Crystal; Symmetry; System; Theory; Remark; Effective mass of electrons [m_0]; expt.
Sn4Se5S3; Cm, no. 8; +3% uniaxial strain parallel to [001]; LDA; doubtful; 0.46; -
KBiTe2; R-3m, no. 166; -; PBE; -; 0.15; -
wurtzite beryllium monosulfide; -; -; PBE; -; 0.43; -
ScInN2; Amm2, no. 38; -; r2SCAN; -; 0.40; -
Cs2Tl2I3Cl3; R3m; -0.5% biaxial strain in the (0001) plane; PBEsol; -; 0.22; -
Ge2PBr; -; 2D form, uniaxial Δa/a_0 = -2.4%, with a the shortest lattice vector; PBE; -; 0.49; -
MgMn3Se4; P-4m2; -; LDA; -; 1.64; -
Sn3SiO8; R-3; +2% uniaxial strain along [11-20]; vdW-DF-cx; -; 0.13; -
InGaAl3As5; R3m, no. 160; under biaxial strain of -0.75% in the (0001) plane; PBE; -; 0.05; -
BiSbS3; Cm, no. 8; -; PBE+D3(BJ); -; 0.20; -
BiSbSeTe2; -; 2D form, biaxial in-plane strain ε = +1%; rVV10; -; 0.09; -
hafnium zirconate; Pmmn, no. 59; under biaxial strain of -1% in the (001) plane; GLLB-SC; -; 1.25; -
Sn4S7Se; Cm; -; PBE+D3(BJ); doubtful; 0.38; -
YGaAl2N4; C2/m, no. 12; +0.5% uniaxial strain parallel to [100]; LAK; doubtful: the cells may differ in a second way, such as a distortion that only some of them made, so their differences needn't come from the stated change; 0.55; -
YGa2Al3N6; P3m1, no. 156; -; GLLB-SC; -; 0.27; -
zinc(II) fluoride; P3121, no. 152; -; PBEsol; -; 0.52; -
MgZnSe2; R-3m, no. 166; -; vdW-DF-cx; -; 0.22; -
sodium antimony hexafluoride; Fm-3m, no. 225; -; PBEsol; -; 0.91; -
MgLaYO4; I4mm, no. 107; -; r2SCAN; -; 0.54; -
nitratine (nitrate of soda); -; 4 GPa; LDA; -; 2.62; -
cubic SrTiO3; Pm-3m; +1% uniaxial strain along [110]; PW91; -; 0.58; SrTiO3 (Pm-3m): electron mass 1.5 mₑ (a cyclotron mass, at a low temperature, by quantum oscillations, on electron-doped single crystals)
Sr2HfTiO6; Amm2, no. 38; +3% shear deformation between [001] and [100]; PBEsol; -; 2.22; -
Mg2CdHgTe4; Cm, no. 8; under biaxial strain of -1.5% in the (001) plane; PBEsol; -; 0.10; -
ScGa2AlO6; R3; -0.75% biaxial strain in the (0001) plane; PBEsol; -; 0.38; -